Simulation summary

Within rVV10, ordered VW$_{0.5}$Mo$_{0.5}$Te$_{4}$ [P3m1] (remark: doubtful: the moment doesn't fit the electron count, so bands are partly filled on this k-mesh) is found to have a largest local spin magnetic moment μ$_{spin}$ of 1.028 Bohr magnetons.
Within DFT (LDA), the H$_\text{O}$ defect in scheelite-type MoO$_{4}$Sr (6.25% H doping) (remark: doubtful: differences from other cells or methods may come from unequal k-meshes, smearings or other settings) is found to have a largest local spin magnetic moment μ$_{spin}$ of 0.626 Bohr magnetons.
CuMgP2O7 [C2/c] was studied in DFT-PBEsol, where its largest local spin magnetic moment μ$_{spin}$ equals 0.653 Bohr magnetons.
Within DFT-r2SCAN, SrPb3TiVO8 [Amm2] is found to have a largest local spin magnetic moment μ$_{spin}$ of 0.952 Bohr magnetons.
Within r2SCAN+D3(BJ)-ATM, the (111) surface of MoO2 [Fm-3m] (8.5 Å film) is found to have a largest local spin magnetic moment μ$_{spin}$ of 1.429 Bohr magnetons.
Within optB88-vdW, CdCl$_{6}$CrTl (11$\bar{2}$0) [P312] (film thickness 9.7 Å) is found to have a largest local spin magnetic moment μ$_{spin}$ of 2.792 Bohr magnetons.
Ag$_{2}$FeGeSe$_{4}$ [Pm] was studied in SOGGA, where its largest local spin magnetic moment μ$_{spin}$ equals 3.164 Bohr magnetons.
Within LDA+U, Ba$_{3}$Mn$_{2}$O$_{9}$W [P$\bar{3}$m1] is found to have a largest local spin magnetic moment μ$_{spin}$ of 3.923 Bohr magnetons.
A 2D slab of Pt$_{2}$Se$_{10}$SnV$_{2}$ [Cm] (2 layers thick) was studied in r2SCAN+D3(BJ), where its largest local spin magnetic moment μ$_{spin}$ equals 1.473 Bohr magnetons.
Br$_{2}$Cl$_{4}$K$_{2}$Mn (101) [I4/mmm] (film thickness 22.6 Å) was studied in DFT-PBEsol, where its largest local spin magnetic moment μ$_{spin}$ equals 2.825 Bohr magnetons.
A 2D slab of MnPtSe$_{4}$ [C2/m] (1L) was studied in rVV10 (remark: not the ground state), where its largest local spin magnetic moment μ$_{spin}$ equals 3.031 Bohr magnetons.
A neutral O interstitial in MoMnIr2 [P4/mmm] (32-atom cell) was studied in DFT-PBEsol (remark: doubtful: the result may have an error that comes from the set-up or the analysis), where its largest local spin magnetic moment μ$_{spin}$ equals 1.617 Bohr magnetons.
IrNiO$_{4}$ (001) [P2/c] (film thickness 10.0 Å) was studied in HISS, where its largest local spin magnetic moment μ$_{spin}$ equals 1.667 Bohr magnetons.
Within GAM, FeNaO$_{8}$S$_{2}$ [C2/m] (remark: not the ground state) is found to have a largest local spin magnetic moment μ$_{spin}$ of 4.075 Bohr magnetons.
AlBa$_{2}$O$_{6}$Ru [R$\bar{3}$m] was studied in DFT-PBEsol (remark: not the ground state), where its largest local spin magnetic moment μ$_{spin}$ equals 1.559 Bohr magnetons.
CaNi$_{4}$O$_{8}$ [R$\bar{3}$m] was studied in DFT-HSE06, where its largest local spin magnetic moment μ$_{spin}$ equals 1.728 Bohr magnetons.
Within DFT-PBEsol, La substituting for Ba in Ba2ScRuO6 [Fm-3m] (1 in 6) (remark: not the ground state) is found to have a largest local spin magnetic moment μ$_{spin}$ of 1.468 Bohr magnetons.
Within DD-RSH-CAM, the Va$_\text{O}^{0}$ defect (site 6 of 8) in Mo$_{3}$Na$_{2}$O$_{16}$Te$_{3}$ [C2] (24 atoms per supercell) (remark: doubtful: the result may have an error that comes from the set-up or the analysis) is found to have a largest local spin magnetic moment μ$_{spin}$ of 0.546 Bohr magnetons.
MgMn$_{4}$O$_{8}$ [C2] was studied in HLE17, where its largest local spin magnetic moment μ$_{spin}$ equals 3.800 Bohr magnetons.
Co$_{3}$Ni$_{2}$Pd (11$\bar{2}$0) [P3m1] (film thickness 6.3 Å) was studied in DFT-HSE06, where its largest local spin magnetic moment μ$_{spin}$ equals 2.329 Bohr magnetons.
BaCrS$_{2}$ (001) [P4/nmm] (film thickness 9.0 Å) was studied in DFT-HSE06, where its largest local spin magnetic moment μ$_{spin}$ equals 3.460 Bohr magnetons.
Within HSEsol, O$_{2}$V (010) [Cmcm] (film thickness 10.4 Å) is found to have a largest local spin magnetic moment μ$_{spin}$ of 1.395 Bohr magnetons.
Br$_{6}$HfV [P$\bar{3}$1m] was studied in r2SCAN+D3(BJ), where its largest local spin magnetic moment μ$_{spin}$ equals 2.553 Bohr magnetons.
Within DFT-PBEsol, the Sn$_\text{Co}$ defect in CoFeLa$_{2}$O$_{6}$ [R$\bar{3}$] (sublattice concentration 1/4) is found to have a largest local spin magnetic moment μ$_{spin}$ of 3.533 Bohr magnetons.
Within BLYP, BaIrPtO6 [P312] (remark: doubtful: the moment doesn't fit the electron count, so bands are partly filled on this k-mesh) is found to have a largest local spin magnetic moment μ$_{spin}$ of 1.170 Bohr magnetons.
MnCdAl4O8 [F-43m] was studied in DFT (LDA), where its largest local spin magnetic moment μ$_{spin}$ equals 4.232 Bohr magnetons.
The S$_\text{N}$ defect in MoNNa$_{5}$O$_{4}$ [Cmcm] (sublattice concentration 1/4) was studied in DFT-HSE06 (remark: doubtful: two programs disagree under PBEsol), where its largest local spin magnetic moment μ$_{spin}$ equals 0.521 Bohr magnetons.
FeGeK$_{2}$Te$_{4}$ [I$\bar{4}$2m] was studied in DFT-PBEsol, where its largest local spin magnetic moment μ$_{spin}$ equals 3.241 Bohr magnetons.
Within DFT-PBEsol, ClH$_{2}$O$_{2}$Tb (010) [P2$_{1}$/m] (film thickness 3.6 Å) (remark: not the ground state) is found to have a largest local spin magnetic moment μ$_{spin}$ of 5.804 Bohr magnetons.
Within HSE12s, ordered VSnS$_{1.5}$Se$_{2.5}$ [Cm] is found to have a largest local spin magnetic moment μ$_{spin}$ of 1.663 Bohr magnetons.
Within DFT-PBEsol, Bi$_{2}$MnSr [C2] (remark: doubtful) is found to have a largest local spin magnetic moment μ$_{spin}$ of 3.851 Bohr magnetons. When Bi2MnSr (I4/mmm) is measured, the ordered moment is 3.75 μB (single crystal, for Mn, 10 K, single-crystal neutron diffraction).
K2MnCl6 [Fm-3m] was studied in DFT (LDA), where its largest local spin magnetic moment μ$_{spin}$ equals 2.792 Bohr magnetons.